formula; symmetry; case; measured; functional; remark; result
tetragonal LaSbTe(100) slab; P4/nmm; 4.4 Å slab; -; PBE; -; valence band maximum below the vacuum level 4.89 eV
ZnS; -; (110) film, about 10 Å thick; -; PBE; -; electron affinity χ 3.45 eV
NbW2S6; Cm; -; -; PBE+D3(BJ); doubtful; average DOS within approximately ±0.4 eV of the Fermi level 0.311 states/eV per atom
Fe2Si; I4/mmm; (001) surface, 4.4 Å film; -; LDA; -; "average DOS within approximately ±0.2 eV of the Fermi level 1.156 states/eV per atom; spin polarisation near the Fermi level -50.79 %; maximum atom-resolved spin moment 2.037 Bohr magnetons"
InBi; -; (100) film, about 12 Å thick; -; PBE; doubtful; average DOS within approximately ±0.2 eV of the Fermi level 0.567 states/eV per atom
trigonal AlGaN2(11-20) slab; P3m1; 6.3 Å slab; -; LDA; -; calculated Eg 2.17 eV
TaWN2; P-6m2; O substituting for N, 25% O; -; PBE; -; average DOS within approximately ±0.4 eV of the Fermi level 0.311 states/eV per atom
monoclinic Ba4Cl5F3; Pm; -; -; PBE+D3(BJ); -; average volume per atom 26.2 Å^3/atom
NaCl-type calcium monotelluride(110) slab; -; 4.5 Å slab; CaTe (Fm-3m): electron affinity 3.53 eV (temperature dependence of conductivity and thermionic emission); HSE06; -; electron affinity χ 2.26 eV
monoclinic YCeAg2Se4(100) slab; C2/m; 18.5 Å slab; -; PBE0; -; valence band maximum below the vacuum level 5.95 eV
trigonal GaCu2ScO4; P-3m1; substitutional zinc impurity at the gallium site (Zn_{Ga}), on 1 of 4 sublattice sites; -; r2SCAN+D3(BJ); -; "cell spin magnetic moment 1 Bohr magnetons; maximum atom-resolved spin moment 0.118 Bohr magnetons"
MgNi2AgGe2; Pmn21; (100) surface, 8.1 Å film; -; PBE; -; surface energy σ 1.06 J/m2